First-principles data

## tetragonal LaNbO$_{4}$ in P4/nbm
evGW@r²SCAN results
calculated lowest direct band-gap energy E$_{dir}$: 6.403 eV
experiment: LaNbO4 (monoclinic fergusonite, C2/c): band gap = 4.35 eV (powder, UV-vis diffuse reflectance)